CoPtO4 [I41md, No. 109] ((001)-layered antiferromagnetic order) was studied in DFT-PBEsol, where its cell volume per atom equals 9.7 A^3/atom. Within SCAN, VMo2 [P-3m1, No. 164] is found to have a cell volume per atom of 14.7 A^3/atom. CuIn3As2S2 [P-4m2, No. 115] was studied in DFT-r2SCAN, where its cell volume per atom equals 24.7 A^3/atom. YGa3Al2N6 [C222] was studied in DFT-r2SCAN, where its cell volume per atom equals 12.1 A^3/atom. Experiment gives unstrained VCo3 (P6/mmm) a volume of 11.21 Å³/atom (diffraction). Within DFT-PBEsol, VCo3 [P63/mmc, No. 194] ((0001)-plane biaxial strain: -1.5%) is found to have a cell volume per atom of 10.2 A^3/atom. Within WC, AgAl2AsSe2 [I-4m2, No. 119] is found to have a cell volume per atom of 24.2 A^3/atom. Within DFT-r2SCAN, Ga2Al4N3As3 [Cm] (+1% uniaxial strain along [010]) is found to have a cell volume per atom of 16.1 A^3/atom. As measured, NbPd3 (I4/mmm) at ambient pressure has a volume of 14.90 Å³/atom (diffraction). alpha-NbPd3 (at a pressure of 8 GPa) was studied in DFT-r2SCAN, where its cell volume per atom equals 14.8 A^3/atom. Within DFT-PBEsol, SmIn2O4Cl [P4/mmm, No. 123] is found to have a cell volume per atom of 15.5 A^3/atom. Within DFT-PBEsol, Sc2PAs [P63/mmc] is found to have a cell volume per atom of 19.2 A^3/atom. Nb5W4Mo [P4/mmm, No. 123] was studied in DFT-r2SCAN, where its cell volume per atom equals 16.8 A^3/atom. CdZn4S2Se3 [I-4m2] was studied in DFT-r2SCAN, where its cell volume per atom equals 22.5 A^3/atom.